SnRh₂Np₂ (P4/mbm), +3% uniaxial strain along [001], other dimensions held | DFT (PBEsol) | density of states within about 0.2 eV of the Fermi energy: 2.856 states/eV per atom | spin polarisation of the electronic states near the Fermi level: 80.20 % | largest on-site spin moment: 3.391 μ_B | E_strained − E_unstrained: 8.913 meV/atom | uniaxial stress (+ tensile, − compressive): 4.624 GPa
V2Ir (I4/mmm) | PET-OMat-S (machine-learned potential) | polycrystalline shear modulus in the Voigt-Reuss-Hill approximation: 77.65 GPa | modulus of elasticity (Hill average): 209.2 GPa | elastic stiffness coefficient c11: 288.8 GPa | elastic stiffness coefficient c12: 220.5 GPa | elastic stiffness coefficient c13: 167.6 GPa | elastic stiffness coefficient c33: 361.8 GPa
β1-ThK₂F₆ | PET-OMat-S (machine-learned potential) | polycrystalline shear modulus in the Voigt-Reuss-Hill approximation: 19.44 GPa | modulus of elasticity (Hill average): 50.65 GPa | elastic stiffness coefficient c11: 65.16 GPa | elastic stiffness coefficient c12: 31.81 GPa | elastic stiffness coefficient c13: 19.57 GPa | elastic stiffness coefficient c33: 120.1 GPa
RuZrSi (P6̄2m) | SCAN | density of states within about 0.2 eV of the Fermi energy: 0.420 states/eV per atom
In4AlP3As2 (Imm2) | r2SCAN meta-GGA | electron band mass: 0.08 m₀
PbPd₅As (P4/mmm), -2.4% biaxial strain in the (001) plane | r2SCAN meta-GGA (remark: doubtful) | density of states within about 0.2 eV of the Fermi energy: 0.329 states/eV per atom | E_strained − E_unstrained: 12.47 meV/atom
IrY₆O₁₂ (R3̄), +4.5% uniaxial strain along [0001] | r2SCAN meta-GGA | largest on-site spin moment: 1.677 μ_B | E_strained − E_unstrained: 14.70 meV/atom | uniaxial stress (+ tensile, − compressive): 7.400 GPa
ScMoN2 (R-3m) | vdW-DF-cx | density of states within about 0.2 eV of the Fermi energy: 0.368 states/eV per atom | Fermi velocity averaged over the Fermi surface: 5.223 10⁵ m/s
Co₅V₄Mg (P4/mmm) | r2SCAN meta-GGA | total magnetic moment per atom: 0.7 Bohr magnetons per atom
Cd₆S₂SeTe₃ (P3m1), -2.4% biaxial strain in the (10-10) plane | HSEsol | calculated E_gap: 0.7 eV
AcRuCoO6 (P-31m) | r2SCAN meta-GGA | formation energy per atom: -1.9 eV atom⁻¹
Au₃CuNi₂Pt₆Ir₄ (P1), at 6 GPa | DFT (PBEsol) | density of states within about 0.4 eV of the Fermi energy: 1.145 states/eV per atom
CuAg₂NiO₄ (P2/m), -1% biaxial strain in the (001) plane | r2SCAN meta-GGA | longest center-to-vertex distance in the Ag coordination polyhedron: 2.088 Å | strain perpendicular to the (001) plane: 0.487 %
SrNa₂Se₂ (P3̄m1), -2% biaxial strain in the (11-20) plane | DFT (PBEsol) | electron band mass: 0.22 m₀
BiAuTe (C2/c), +0.8% biaxial strain in the (001) plane | PBEsol0 | calculated E_gap: 0.9 eV
BaMgAg2Au3 (C2) | r2SCAN meta-GGA | bulk modulus: 74 GPa
GaIn₂Sc₉N₃ (P3̄m1) | DFT-LDA (remark: doubtful: it includes the strain energy of another functional's geometry) | formation energy per atom: -1.5 eV atom⁻¹
Y2Co2O5 (P42/m) | r2SCAN meta-GGA | atomic volume: 11 Å3/atom
FeCo2Ga4 (I4/mmm), -1.2% biaxial strain in the (001) plane | r2SCAN meta-GGA (remark: doubtful) | density of states within about 0.2 eV of the Fermi energy: 0.267 states/eV per atom | spin polarisation of the electronic states near the Fermi level: -45.20 % | largest on-site spin moment: 1.659 μ_B
Li₇Pt (Fm3̄m), +1% biaxial strain in the (001) plane | LDA (VWN) (remark: doubtful: the k-mesh, or the interpolation on it, may be too coarse) | density of states within about 0.2 eV of the Fermi energy: 0.361 states/eV per atom
double perovskite NbYBa₂O₆ | PET-OMAD-S (machine-learned potential) (remark: without LO-TO splitting) | maximum zone-center phonon frequency (no LO-TO splitting): 788 cm^-1 [observed: highest zone-centre phonon = 806 cm⁻¹ (powder, Raman)]
Sn₂Fe₅Si (Cmmm), +1.5% uniaxial strain along [010] | DFT (PBEsol) (remark: not the ground state) | density of states within about 0.4 eV of the Fermi energy: 1.031 states/eV per atom | spin polarisation of the electronic states near the Fermi level: 12.66 % | largest on-site spin moment: 2.554 μ_B | E_strained − E_unstrained: 0.822 meV/atom | uniaxial stress (+ tensile, − compressive): 1.377 GPa
Sc₃S₄ (I4̄3d) | DFT (PBEsol) | crystal density: 3.685 g cm⁻³ | ⟨dNN⟩: 2.573 Å | lattice parameter a: 7.799 Å | mean distance between the scandium site and the 8 closest atoms: 2.704 Å
Mg2Sc2Pt3 (R-3m) | r2SCAN meta-GGA | lattice parameter a: 4.578 Å | lattice parameter c: 21.45 Å | crystal density: 9.258 g cm⁻³ | ⟨dNN⟩: 2.699 Å | minimum first-shell distance around Pt: 2.668 Å | longest center-to-vertex distance in the Pt coordination polyhedron: 3.137 Å
ordered CdPbSb₀.₅P₀.₅As (P1) | r2SCAN meta-GGA | atomic volume: 31 Å3/atom
POF (P2₁), +3.6% uniaxial strain along [001], other dimensions held | HSE06+D3 | electron band mass: 1.41 m₀
α-MoO3 (Pnma), +0.8% biaxial strain in the (100) plane | r2SCAN+rVV10 | longest center-to-vertex distance in the O coordination polyhedron: 1.953 Å | strain perpendicular to the (100) plane: -1.077 %
D019 Ir₃Mo, +3% uniaxial strain along [1-100] | r2SCAN meta-GGA | density of states within about 0.2 eV of the Fermi energy: 0.606 states/eV per atom | E_strained − E_unstrained: 19.80 meV/atom | uniaxial stress (+ tensile, − compressive): 14.50 GPa
SbSnPS₆ (R3) | LAK | reciprocal of the direction-averaged inverse hole effective mass: 0.633 m₀
CdCaAs (C2/m) | HSE06 hybrid DFT | θD from the mean sound velocity: 259.5 K
ZnCo₂Zr (Fm3̄m) | RPA@PBEsol (remark: doubtful: it includes the strain energy of another functional's geometry) | formation energy per atom: -0.2 eV atom⁻¹
Y3TiCo8 (R3m) | DFT (PBEsol) | formation energy per atom: -0.2 eV atom⁻¹